Simulation summary

DFT (r2SCAN) gives ordered Si<sub>0.5</sub>Ge<sub>0.5</sub> (R3m) ((0001) biaxial strain, ε<sub>∥</sub> = +1%, ε<sub>⊥</sub> = 0) a lowest ω<sub>opt</sub>(Γ) (< 0 if imaginary) of 99.47 1/cm.

DFT (PBEsol) predicts that MnB<sub>4</sub> (Immm) (NSP calculation) has a DOS within ~0.4 eV of E<sub>F</sub> of 0.306 states/eV per atom and an E − E<sub>FM</sub> (FM-initialized reference) of 36.33 meV per Mn atom.

DFT (PBEsol) gives ordered Sc<sub>0.125</sub>Al<sub>0.875</sub>N (Cm) (strained +1.5% in shear between [100] and [001]) an electron effective mass m* of 0.31 m_0.

WC predicts that a two-dimensional (2D) nanosheet of PtSSe (remark: doubtful) has a conduction band minimum below the vacuum level of 4.63 eV.

DFT (PBEsol) predicts that ordered Sn<sub>0.75</sub>Si<sub>0.25</sub>O<sub>2</sub> (P2) (uniaxial strain ∥ [100]: +1%) has a strain energy E<sub>s</sub> of 0.571 meV/atom and a σ<sub>uniaxial</sub> (tensile > 0) of 1.876 GPa.

DFT (PBEsol) predicts that NiPdPt<sub>2</sub>Si<sub>4</sub> (Pm) (+2% (100) biaxial strain) has a calculated band gap of 0.00 eV.

DFT (r2SCAN) predicts that CuAl<sub>2</sub> (C2/m) (-1% (001) biaxial strain) has an a-axis length of 13.68 Å, a cell parameter along the b axis of 2.744 Å, a unit cell dimension c of 4.686 Å, a volumetric mass density of 4.645 g cm⁻³, a mean NN distance of 2.584 Å and a smallest first-neighbour distance of aluminum of 2.569 Å. As measured, unstrained CuAl2 (θ, I4/mcm) has a density of 4.36 g/cm³.

DFT (PBE) predicts that In<sub>2</sub>CdSe<sub>2</sub>Te<sub>2</sub> (C2) has a v<sub>t</sub> (polycrystal) of 1.571 km/s and a θ<sub>D</sub> from elastic constants of 161.2 K.

DFT (PBEsol) gives AlCu<sub>3</sub>Pd<sub>3</sub>Fe (P-4m2) ((001) biaxial strain, ε<sub>∥</sub> = +2.4%, ε<sub>⊥</sub> = 0) (remark: doubtful) a strain energy E<sub>s</sub> of 16.46 meV/atom.

DFT (PBEsol) gives Sn<sub>5</sub>C<sub>3</sub>Ge<sub>2</sub> (P3m1) a DOS within ~0.2 eV of E<sub>F</sub> of 0.216 states/eV per atom.

Stillinger-Weber (force field) gives ordered Cd<sub>0.5</sub>Hg<sub>0.5</sub>S (P3m1) (uniaxial strain ∥ [11-20]: -2%) an average volume per atom of 24.8 Å^3/atom.

RPBE gives FeRuBi<sub>2</sub>O<sub>6</sub> (R3) (remark: not the ground state) a DOS within ~0.2 eV of E<sub>F</sub> of 0.652 states/eV per atom, a spin polarisation in the vicinity of the Fermi level of 29.73 % and a highest spin moment of any atom of 3.669 Bohr magnetons.

DFT (PBE) gives Zn<sub>5</sub>MgO<sub>6</sub> (Cm) (-2.25% (001) biaxial strain) a directional harmonic mean hole mass ⟨1/m<sub>h</sub>*⟩⁻¹ of 0.599 m_0, a strain energy E<sub>s</sub> of 6.917 meV/atom and an average in-plane stress (tensile positive) of -3.917 GPa.

GFN1-xTB (tight binding) gives Ti<sub>5</sub>ZrN<sub>6</sub> (C2/m) a compression modulus of 233 GPa.

PBE0 gives ordered PbZr<sub>0.5</sub>Ti<sub>0.5</sub>O<sub>3</sub> (P4mm) a calculated band gap of 4.44 eV.

SevenNet-0 (machine-learned potential) gives Ru2PtCoAl2 (P4mm) a formation energy from the elements of -0.49 eV/atom.

rev-vdW-DF2 predicts that ordered MoS<sub>0.25</sub>Se<sub>0.75</sub>Te (Pm) (uniaxial strain ∥ [010]: -1.6%) has a calculated band gap of 0.30 eV.

DFT (r2SCAN) gives HfWN2 (P-6m2) (-1.2% biaxial strain in the (0001) plane) a calculated band gap of 0.00 eV.

DFT (r2SCAN) gives NbO<sub>2</sub> (C2/m) an average volume per atom of 13.5 Å^3/atom. Experiment gives NbO2 (I41/a) a volume of 11.68 Å³/atom (diffraction).

DFT (PBE) gives KFe2Se3 (Cmcm) (remark: doubtful) a net magnetic moment μ of 0.97 μB/atom.

DFT (PBE) gives a two-dimensional (2D) nanosheet of SnSSe a VBM depth below vacuum of 6.20 eV.

PET-OMAD-S+D3(BJ) (machine-learned potential) predicts that HfSSe (P3m1) (+2% (0001) biaxial strain) has a strain energy E<sub>s</sub> of 7.398 meV/atom and an average in-plane stress (tensile positive) of 2.694 GPa.

DFT (LDA) gives SnCoAg<sub>2</sub> (Pm) (in the ferromagnetic phase) (remark: doubtful: it includes the strain energy of another functional's geometry) a formation energy from the elements of 0.18 eV/atom.

HSE06@PBE gives ordered WS<sub>0.75</sub>Se<sub>1.25</sub> (P3m1) (-1% (0001) biaxial strain) a calculated band gap of 1.20 eV.

DFT (r2SCAN) gives ZnAg (R-3m) a v<sub>L</sub> (polycrystal) of 3.918 km/s, a v<sub>t</sub> (polycrystal) of 1.723 km/s and a θ<sub>D</sub> from elastic constants of 230.7 K. In experiments on ZnAg (Pm-3m), the Debye temperature is 217.1 K (polycrystal, calorimetric, adiabatic calorimetry).

PET-OMat-S (machine-learned potential) predicts that In<sub>2</sub>Sc<sub>5</sub>N<sub>7</sub> (I4/mmm) (-1.5% (001) biaxial strain) has an average volume per atom of 11.8 Å^3/atom.

HSE06@PBE predicts that ordered W<sub>0.5</sub>Mo<sub>0.5</sub>Se<sub>2</sub> (P-6m2) ((0001) biaxial strain, ε<sub>∥</sub> = -3.6%, ε<sub>⊥</sub> = 0) (remark: doubtful: the step to a band edge, which was taken from another method's bands, may not hold here) has a calculated band gap of 1.29 eV. Measurements on W0.5Mo0.5Se2 (monolayer, P63/mmc) find an optical gap of 1.57 eV (monolayer, 300 K, photoluminescence).

optB88-vdW predicts that Zr<sub>2</sub>HfN<sub>3</sub> (Immm) has a DOS within ~0.2 eV of E<sub>F</sub> of 0.319 states/eV per atom.

HSE06@PBE predicts that wurtzite ZnS has a calculated direct gap E<sub>g</sub>,dir of 3.214 eV. Experimentally, ZnS (P63mc) has a band gap of 3.91 eV (2H, 2 K, gap at Gamma).

DFT (r2SCAN) predicts that VMoP<sub>2</sub>I<sub>2</sub> (P-6m2) (P = 1 GPa) has a DOS within ~0.2 eV of E<sub>F</sub> of 0.435 states/eV per atom, a spin polarisation in the vicinity of the Fermi level of 96.46 % and a highest spin moment of any atom of 1.666 Bohr magnetons.

SevenNet-l3i5 (machine-learned potential) predicts that AlIr (Pm-3m) (in the FeAl lattice) (remark: without LO-TO splitting) has a highest phonon wavenumber at q = 0 (without LO–TO splitting) of 379 1/cm.

PBE+D3(BJ) gives InNbS4 (P-6m2) (+2% uniaxial strain along [11-20]) an average volume per atom of 20.1 Å^3/atom.